* aluminum arsenide (AlAs), 4 GPa: PBE+D3 volume 22 Å³ per atom [expt.: AlAs (F-43m) at ambient pressure: volume 22.67 Å³/atom (diffraction)]
* rock-salt magnesium selenide in Fm-3m: revPBE+D3(BJ) volume 20 Å³ per atom